Simulation summary

| Compound | Symmetry | Case | Functional | Remark | Result | observed |
|---|---|---|---|---|---|---|
| BaMg2P2O8 | P-3 | -2% biaxial strain in the (0001) plane | GGA-PBEsol | - | energy relative to the unstrained cell 4.592 meV/atom; mean in-plane stress, positive in tension -2.205 GPa | - |
| C15 TaCo2 | - | - | PBEsol+SOC | - | net moment 0.22 μB per atom | - |
| C4H12Cl2CoN20 | P4nc, #104 | pressurized to 8 GPa | r²SCAN | - | lattice constant a 8.960 Å; lattice constant c 8.041 Å; density 2.418 g/cm³; mean distance to the nearest neighbour 1.217 Å; shortest distance from H to its first shell of neighbours 1.008 Å; longest distance from H to its first shell of neighbours 1.019 Å | C4H12Cl2CoN20 (P4nc) at ambient pressure: a = 9.739, c = 8.414 Å (153 K, diffraction) |
| scheelite-type lutetium orthoarsenate | - | - | HSE | - | computed smallest direct gap 5.798 eV | - |
| In3AsS3 | P21/m, #11 | - | r²SCAN | - | bulk modulus 55 GPa | - |
| ZnN6 | C2 | -1% biaxial strain in the (001) plane | GGA-PBEsol | doubtful | mean electron mass 1.28 electron masses | - |
| BaMoS4 | I41/a, #88 | (001) biaxial strain, ε = +0.8% | HSE | - | computed smallest direct gap 1.988 eV; energy relative to the unstrained cell 0.424 meV/atom; mean in-plane stress, positive in tension 0.352 GPa | - |
| Co5GaC2 | Immm | +0.5% biaxial strain in the (001) plane | r²SCAN | doubtful: it relaxed to a cell whose proportions differ from the given one's by over 8% | density of states within about 0.4 eV of the Fermi level 0.612 states/eV per atom; largest spin moment on one atom 1.764 μB; energy relative to the unstrained cell 0.345 meV/atom; mean in-plane stress, positive in tension 1.359 GPa | - |
| Mo2VSnSe8 | P3m1, #156 | - | PET-OMat-S (machine-learned potential) | doubtful: it includes the strain energy of another functional's geometry | energy of formation -0.37 eV per atom | - |
| CaFeNiSi2 | I-4m2, #119 | (001) biaxial strain, ε = -1% | rSCAN | doubtful: the average over energy may be far from the value at the Fermi level itself, and can even change the other way | density of states within about 0.2 eV of the Fermi level 0.378 states/eV per atom | - |
| Ce2NOCl | P3m1, #156 | - | GGA-PBEsol | - | net moment 0.40 μB per atom | - |
| Sc3InO | Pm-3m, #221 | - | MS1 | - | volume 17.8 Å³ per atom | - |
| germanium oxide | C2/m, #12 | [001] axis strained uniaxially by +1% | DD-RSH-CAM+SOC | - | computed smallest direct gap 9.422 eV | unstrained GeO2 (rutile, P42/mnm): band gap = 4.68 eV (10 K, optical absorption) |
| ordered Cd0.5Mg0.5Se0.5Te0.5 | R3m, #160 | - | GW (G0W0 from HSE06) | - | computed smallest direct gap 2.302 eV | - |
| Ir4CuAl3 | Pmmm, #47 | - | SevenNet-0 (machine-learned potential) | - | energy of formation -0.67 eV per atom | - |
| Zr3Se2 | I4/mmm, #139 | - | MS-PBEl | - | density of states within about 0.2 eV of the Fermi level 0.350 states/eV per atom | - |
| Ga2TeSe | P-6m2 | P-6m2 order with 0% unlike pairs | HSE06+D3 | - | density 5.154 g/cm³; mean distance to the nearest neighbour 2.506 Å; lattice constant a 3.924 Å; lattice constant c 33.45 Å | - |
| NpAl3 | Pm-3m, #221 | - | SevenNet-l3i5 (machine-learned potential) | - | energy of formation -0.12 eV per atom | - |
| Ta2NbIr3In3 | Amm2, #38 | - | r²SCAN | - | density 14.74 g/cm³; mean distance to the nearest neighbour 2.771 Å; lattice constant a 2.985 Å; lattice constant b 13.40 Å; lattice constant c 7.748 Å; mean distance from the In site to its 12 nearest neighbours 2.915 Å | - |
| Mg2ScIn3 | Cmmm | - | MACE-MPA-0 (machine-learned potential) | without LO-TO splitting | top optical phonon 201 cm⁻¹ | - |
| InTe2 | Pa-3, #205 | - | rVV10 | - | density 5.666 g/cm³; mean distance to the nearest neighbour 2.922 Å; lattice constant a 7.570 Å; shortest distance from In to another atom 3.190 Å | - |
| Ba2RuFeO6 | Fm-3m, #225 | - | v2-sregTM | - | density of states within about 0.2 eV of the Fermi level 0.497 states/eV per atom; spin polarisation near the Fermi level 68.28 %; largest spin moment on one atom 3.906 μB | - |
| Co3RuAg6Cu6 | Pm, #6 | [100] axis strained uniaxially by -0.5% | GGA-PBEsol | - | longest distance from Ag to its first shell of neighbours 2.825 Å; mean transverse strain 0.171 % | - |
| Sr3Zn2Sn2 | Immm | - | GGA-PBEsol | - | volume 30.0 Å³ per atom | - |
| ZnInSbTe | R3m | - | GGA-PBEsol | - | computed band gap 0.15 eV | - |
| W2RuCu | P4/mmm, #123 | - | GGA-PBEsol | - | bulk modulus 292 GPa | - |
| ordered Cs2Rb0.5K0.5As | P-6m2, #187 | in the Cs4RbKSb2 lattice | GGA-PBEsol | - | density of states within about 0.2 eV of the Fermi level 0.639 states/eV per atom | - |
| B1 yttrium(III) nitride | - | (110) biaxial strain, ε = -0.8% | SOGGA | - | volume 14.0 Å³ per atom | unstrained YN (Fm-3m): volume = 14.65 Å³/atom (diffraction) |
| Ba3Cu6SiGe2 | C2/c, #15 | - | PET-OMAD-S (machine-learned potential) | - | shear modulus (Hill average) 26.45 GPa; Young's modulus (Hill average) 68.42 GPa; highest zone-centre vibration of the computed cell 331.4 cm⁻¹; energy relative to the C2/m order with 67% unlike pairs 0.100 meV/atom; Poisson's ratio (Hill average) 0.293; longitudinal speed of sound in a polycrystal 3.790 km/s | - |
| ScCuS2 | R-3m, #166 | - | mBEEF | doubtful: it includes the strain energy of another functional's geometry | energy of formation -1.39 eV per atom | - |
| Sc8B2N2Se3S | C2/m | on the lattice of Sc8C2N2Se3S | r²SCAN | - | mean distance to the nearest neighbour 2.417 Å; mean distance from the B site to its 6 nearest neighbours 2.358 Å | - |
| In4Al2NAs5 | P3m1, #156 | - | PET-OMat-S+D3(BJ) (machine-learned potential) | without LO-TO splitting | top optical phonon 684 cm⁻¹ | - |